Calculated properties

DFT-PBE run on Ta3FeB8 (P6/mmm) finished: volume = 9 Å³/atom
PBE+D3(BJ) run on CuSbF2Br2 (P4mm) finished: volume = 20 Å³/atom
rigid-ion Morse (force field) run on Ba2TiSnO6 (Fm-3m), (110) biaxial strain, ε = +0.75% finished: volume = 14 Å³/atom
DFT-PBEsol run on Sc3GaN4 (P4/mmm) finished: volume = 11 Å³/atom
PET-OMAD-S (machine-learned potential) run on In2GaPSb2 (I-4m2), ε_[001] = -2%, uniaxial finished: volume = 29 Å³/atom
EAM (force field) run on Fe2NiCu2 (Immm) finished: volume = 12 Å³/atom
PET-OMat-S (machine-learned potential) run on SiSb (Fm-3m) finished: volume = 22 Å³/atom
DFT-PBE run on VO2 (I4/mmm), NSP calculation finished: volume = 24 Å³/atom; vs observed: VO2 (P21/c): volume = 9.84 Å³/atom (diffraction)
DFT-PBE run on TaZn2 (P63/mmc), (0001) biaxial strain, ε = +1% finished: volume = 15 Å³/atom
MACE-MPA-0 (machine-learned potential) run on SnO2 (P3221) finished: volume = 19 Å³/atom; vs observed: SnO2 (P42/mnm): volume = 11.91 Å³/atom (diffraction)
WC run on ZrTaSi2 (P21/m) finished: volume = 16 Å³/atom
PBE+rVV10L run on CuGaO2 (P4/mmm) finished: volume = 10 Å³/atom; vs observed: CuGaO2 (R-3m): volume = 11.32 Å³/atom (diffraction)
rVV10 run on 2H-NbSe2 finished: volume = 23 Å³/atom; vs observed: volume = 21.44 Å³/atom (diffraction)
PET-OMat-S (machine-learned potential) run on MnP-type PtGe (Pnma) finished: volume = 17 Å³/atom; vs observed: volume = 16.08 Å³/atom (diffraction)
DFT-PBEsol run on Y3Sc2InN6 (P3m1) finished: volume = 13 Å³/atom
PET-MAD-S 1.6 (machine-learned potential) run on TaNbCN (R3m) finished: volume = 11 Å³/atom
GFN1-xTB (tight binding) run on SnSi11 (C222), (001) biaxial strain, ε = -1.5% finished: volume = 17 Å³/atom
rev-vdW-DF2 run on Ga2PBr (R3m) finished: volume = 27 Å³/atom
DFT-PBEsol run on La4Y2O9 (C2/m) finished: volume = 15 Å³/atom
LAK run on Fe (Fm-3m) (remark: doubtful) finished: volume = 10 Å³/atom; vs observed: volume = 11.58 Å³/atom (diffraction)
DFT-PBE run on KCo2In9 (P6/mmm), external pressure of 2 GPa finished: volume = 23 Å³/atom; vs observed: KCo2In9 (P6/mmm) at ambient pressure: volume = 23.63 Å³/atom (293 K, diffraction)
DFT-PBEsol run on SnGeSi12 (R3m), +1.5% biaxial strain in the (0001) plane finished: volume = 22 Å³/atom
SevenNet-l3i5 (machine-learned potential) run on MgZn3O4 (Cm), ε_[001] = +1%, uniaxial finished: volume = 12 Å³/atom
r²SCAN+D3(BJ) run on MoSeTe (P-6m2), -1.5% biaxial strain in the (0001) plane finished: volume = 22 Å³/atom